Simulation summary

r²SCAN gives TiC3O8 in Cmmm a calculated direct gap Eg,dir of 1.575 eV.
GGA-PBEsol gives magnesium metagermanate in C2/m (biaxially strained by +3% in the (001) plane) a calculated direct gap Eg,dir of 2.464 eV. Experiment gives unstrained MgGeO3 (Pbca) an optical gap of 5.68 eV (polycrystal, 295 K, diffuse reflectance).
B3LYP gives ordered In0.5Sc0.5N in P3m1 a calculated direct gap Eg,dir of 2.938 eV.
PBEsol0 gives Pb2ZrTiO6 in I4mm (+0.75% biaxial strain in the (001) plane) a calculated direct gap Eg,dir of 4.270 eV.
HSE06@PBE predicts that a nanosheet of ordered InSe0.5S0.5 (+1.5% in-plane biaxial strain) has a calculated direct gap Eg,dir of 2.078 eV.
HSE06@PBE predicts that Li4SrSe2I2 in P4/mmm (+4.5% shear strain between [001] and [100]) has a calculated direct gap Eg,dir of 3.080 eV.
r²SCAN predicts that Al2Ga3InN6 in Cm (+2% [010] uniaxial strain, lateral dimensions fixed) has a calculated direct gap Eg,dir of 2.204 eV.
GW (G₀W₀@PBE) gives hydrogen bromide in I4mm a calculated direct gap Eg,dir of 7.070 eV.
GGA-PBE predicts that CSi3O8 in Fmm2 has a calculated direct gap Eg,dir of 5.290 eV.
GGA-PBEsol predicts that Al5P3As2 in R3m has a calculated direct gap Eg,dir of 2.014 eV.
HSE06@PBE gives SnHf2Sr3O9 in P-3m1 a calculated direct gap Eg,dir of 6.332 eV.
GGA-PBE gives Zr2YNaO6 in Amm2 (initial space group Amm2) a calculated direct gap Eg,dir of 3.872 eV.
HSE06@PBE predicts that high quartz (silica) (under uniaxial strain of -0.75% in the [1-100] direction) has a calculated direct gap Eg,dir of 7.627 eV. As measured, unstrained SiO2 (P42/mnm) has an optical gap of 8.75 eV (single crystal, 290 K, optical absorption threshold).
PBE+D3(BJ) gives ordered CdSe0.5S0.5 in P-4m2 (under uniaxial strain of +1% in the [100] direction) a calculated direct gap Eg,dir of 0.790 eV.
r²SCAN predicts that Sn4SSeTe2 in Pm (biaxially strained by -0.8% in the (001) plane) has a calculated direct gap Eg,dir of 1.023 eV.
GGA-PBE predicts that gamma-lithium metaborate has a calculated direct gap Eg,dir of 7.462 eV. Measurements on LiBO2 (P21/c) find an optical gap of 7.56 eV (vacuum-UV transmission cutoff).
r²SCAN predicts that CdHgZnTe3 in Imm2 (+3% biaxial strain in the (001) plane) has a calculated direct gap Eg,dir of 0.571 eV.
GGA-PBEsol gives a sheet of Bi2Se3 (+1.6% biaxial strain in its plane) a calculated direct gap Eg,dir of 1.103 eV.
r2SCAN0 predicts that HfZr3S8 in Pmm2 has a calculated direct gap Eg,dir of 2.709 eV.
HSE06@PBE predicts that Ga2Al2GeO8 in C2/m (+1% uniaxial strain along [010], other dimensions held) has a calculated direct gap Eg,dir of 4.814 eV.
LDA predicts that zinc-blende Si0.5Ge0.5 in F-43m has a calculated direct gap Eg,dir of 2.132 eV.
HSE06@PBE predicts that B3AlP4 in P-4m2 has a calculated direct gap Eg,dir of 1.325 eV.
LDA gives rubidium bromide in Pm-3m (under biaxial strain of +2% in the (001) plane, other dimensions fixed) a calculated direct gap Eg,dir of 4.032 eV. In experiments on unstrained RbBr (rocksalt, Fm-3m), the band gap is 7.4 eV.
HSE06@PBE predicts that ordered AlTe0.5Se0.5 in P63mc has a calculated direct gap Eg,dir of 2.020 eV.
HSE06@PBE gives Mg3SSeTe in P3m1 (under uniaxial strain of -0.5% in the [11-20] direction) a calculated direct gap Eg,dir of 2.137 eV.
PW91 gives ordered ZnS0.5Se0.5 in P3m1 a calculated direct gap Eg,dir of 1.450 eV.
B3LYP gives ordered Sn0.5Si0.5O2 in Cmmm a calculated direct gap Eg,dir of 4.306 eV.
mBJ gives Zn2MgO3 in P3m1 a calculated direct gap Eg,dir of 2.880 eV. When Zn2MgO3 (alloy, P63mc) is measured, the band gap is 3.99 eV (film, optical transmission).
HSE06@PBE predicts that ordered GeS0.5Se0.5 in P21/m (shear strain of +4.5% between the [100] and [010] directions) has a calculated direct gap Eg,dir of 1.621 eV. In the lab, unstrained GeS0.5Se0.5 (alloy, Pnma) shows a smallest direct gap of 1.38 eV (polarised absorption and photoreflectance).
LAK predicts that ε-iron monosilicide (biaxially strained by -0.5% in the (111) plane) has a calculated direct gap Eg,dir of 0.593 eV. In the lab, unstrained FeSi (cubic FeSi (B20), P213) shows a smallest direct gap of 0.07 eV (single crystal, 7 K, spectroscopic ellipsometry).
GGA-PBE predicts that hafnium germanate in Cmmm (using the TiGeO4 cell parameters) has a calculated direct gap Eg,dir of 1.958 eV.
HSE06@PBE predicts that CdTeMoO6 in P-421m (biaxially strained by -1.2% in the (001) plane) has a calculated direct gap Eg,dir of 4.586 eV. In the lab, unstrained CdTeMoO6 (tetragonal, P-421m) shows a band gap of 3.59 eV.